DFT results

rhombohedral ordered Sn0.2Si0.3Ge0.5 (R3m), +1.5% shear strain between [0001] and [1-100] / HSE06 / theoretical Eg^dir: 0.379 eV / E(ε) − E(0): 0.774 meV/atom / stress in shear: 0.678 GPa
half-Heusler VCoGe / PBEsol / theoretical Eg^dir: 1.243 eV
tetragonal TaCu2Al (P4/mmm), on the lattice of TaCo2Al / WC (remark: doubtful) / density of electronic states g(E) within roughly 0.2 eV on either side of the Fermi level: 0.474 states/eV per atom
trigonal LiRhSe2 (P-3m1) / r2SCAN / heat of formation: -0.9 eV/atom
trigonal WSnSe3Te (P3m1) / HSE06 / theoretical bandgap: 0.0 eV
orthorhombic PdNi5 (Cmmm) / r2SCAN / average volume per atom: 11 Å^3/atom
orthorhombic ordered In0.6Al0.4P0.8As0.2 (Imm2) / r2SCAN (remark: without LO-TO splitting) / highest optical phonon frequency at Γ: 426 cm-1
monoclinic SiC (Cm), at 3 GPa / GFN1-xTB (tight binding) / average volume per atom: 11 Å^3/atom [measured: SiC (R3m) at ambient pressure: volume 10.36 Å³/atom (diffraction)]